DFT (r2SCAN) run on Li2Pd2Sn (R3m) finished: formation energy = -0.57 eV per atom
r2SCAN+U run on CrKRb₂F₆ (Fm3̄m) finished: volume = 17.1 Å³ per atom [experiment: volume = 17.14 Å³/atom (diffraction)]
DFT (r2SCAN) run on HfAs (Fm3̄m) finished: bulk modulus = 134 GPa
DFT (r2SCAN) run on InZr₆Sc (Pmmn) finished: density = 6.35 g/cm³, energy above competing phases = 29 meV/atom, cohesive energy = 5.21 eV/atom, states at Fermi level = 0.76 per eV per atom